Simulation summary

InGa2SbAs2 in P3m1, trigonal, (11-20) surface, 6.4 Å thick film by HSE => computed smallest valence-to-conduction band gap at the same k-point 1.222 eV
Cd2Zn3S5 in R3m, rhombohedral, (11-20) surface, 6.0 Å thick film by GGA-PBE => computed smallest valence-to-conduction band gap at the same k-point 2.165 eV
CsRbPtCl6 in F-43m, cubic, (110) surface, 7.4 Å thick film by GGA-PBE => computed smallest valence-to-conduction band gap at the same k-point 2.145 eV
Ge3Si in R3m, rhombohedral, (11-20) surface, H-terminated 9.8 Å slab by PBEsol+D3(BJ)-ATM => computed smallest valence-to-conduction band gap at the same k-point 0.932 eV
In3TeSeS in Cm, monoclinic, 2D slab, 2-layer by PBE+D3(BJ) => computed smallest valence-to-conduction band gap at the same k-point 1.114 eV
gallium arsenide by HSE06@PBE => computed smallest valence-to-conduction band gap at the same k-point 1.126 eV; vs experimental value: band gap = 1.42 eV (zincblende, 300 K, spectroscopic ellipsometry)
alpha-PbF2 in Pnma, (010) surface, 7.7 Å film by PW91 => computed smallest valence-to-conduction band gap at the same k-point 4.444 eV; vs experimental value: bulk PbF2 (cubic, Fm-3m): band gap = 5.0 eV
In2AlAs3 in P3m1, trigonal by revPBE (remark: doubtful: the gap is so narrow that the bands may be crossed or inverted) => computed smallest valence-to-conduction band gap at the same k-point 0.106 eV
alpha-quartz germanium dioxide, (0001) surface, 7.7 Å thick film by r²SCAN => computed smallest valence-to-conduction band gap at the same k-point 3.094 eV; vs experimental value: bulk GeO2 (hexagonal, quartz type, P3121): band gap = 6.6 eV
BiTaTe4 in Pmn2_1, orthorhombic, (100) surface, 3.9 Å thick film by GGA-PBEsol => computed smallest valence-to-conduction band gap at the same k-point 1.895 eV
CdI2-type nickel dioxide, 2D slab, 2-layer by HSEsol => computed smallest valence-to-conduction band gap at the same k-point 2.820 eV
t-barium tetrafluorostannate by PBEsol+D3 => computed smallest valence-to-conduction band gap at the same k-point 3.414 eV